Task: estimate the HSE06 result for TbCuS2 (space group P21/c) (remark: 4f levels left out).
Answer: calculated electronic band gap 2.18 eV

Q: What does HSE06 give for Ag3Mg2SbO6 (space group R-3c)?
A: The calculated electronic band gap is 2.36 eV.

Task: estimate the r²SCAN+U result for LiMgFeO3 (space group Imm2).
Answer: calculated electronic band gap 2.03 eV

Task: estimate the HSE06 result for paraelectric SrBi2Ta2O9 (space group I4/mmm).
Answer: calculated electronic band gap 3.50 eV
In experiments on SrBi2Ta2O9 (Cmc21), the band gap is 3.94 eV (photoconductivity).

Q: What does HSE06 give for Mg2SeS (space group P-4m2)?
A: The calculated electronic band gap is 3.86 eV.

Q: What does HSE06 give for Zn2TeS (space group Cm)?
A: The calculated electronic band gap is 2.11 eV.
In the lab, ZnS0.5Te0.5 (alloy) shows a band gap of 2.36 eV.

Q: What does DD-RSH-CAM give for Al5C3N (space group P63/mmc)?
A: The calculated electronic band gap is 2.57 eV.
In experiments on Al5C3N (alloy, P63/mmc), the band gap is 2.2 eV.

Task: estimate the HSE06 result for BaBeSiO4 (space group Cm).
Answer: calculated electronic band gap 6.32 eV

Q: What does r2SCAN give for ScRhGe (space group Pnma)?
A: The calculated electronic band gap is 0.00 eV.

Task: estimate the HSE06 result for TaVO5 (space group Pnma).
Answer: calculated electronic band gap 3.55 eV

Task: estimate the TASK result for NaGaS2 (space group I-42d).
Answer: calculated electronic band gap 4.57 eV

Task: estimate the TASK result for Nb2Te4O13 (space group Pc).
Answer: calculated electronic band gap 3.48 eV

Q: What does HSE06 give for InNbO3 (space group Fd-3m)?
A: The calculated electronic band gap is 0.00 eV.

Task: estimate the HSE06 result for Ti2SnO6 (space group P-31m).
Answer: calculated electronic band gap 3.47 eV

Q: What does HSE06 give for Ca3Sc2Ge3O12 garnet?
A: The calculated electronic band gap is 5.50 eV.

Task: estimate the r2SCAN result for NaNi2Ge (space group P63/mmc).
Answer: calculated electronic band gap 0.00 eV

Task: estimate the DD-RSH-CAM with spin-orbit coupling result for ScGaO3 (space group C2/m).
Answer: calculated electronic band gap 6.80 eV

Task: estimate the HSE06 result for LaTeI (space group Pmmn).
Answer: calculated electronic band gap 2.65 eV

Task: estimate the r2SCAN result for Sc3TiN4 (space group Pm-3m).
Answer: calculated electronic band gap 0.00 eV

Task: estimate the DD-RSH-CAM with spin-orbit coupling result for chalcopyrite CuBSe2 (space group I-42d).
Answer: calculated electronic band gap 2.56 eV

Task: estimate the HSE06 result for CaCeV2O8 (space group I-4m2).
Answer: calculated electronic band gap 3.30 eV

Q: What does B3LYP give for AgCd2AlO4 (space group I-42m)?
A: The calculated electronic band gap is 1.71 eV.

Q: What does r²SCAN+rVV10 give for HfSe2S (space group P21/m)?
A: The calculated electronic band gap is 0.59 eV.

Q: What does r2SCAN give for wurtzite-derived Zn3MoN4?
A: The calculated electronic band gap is 2.45 eV.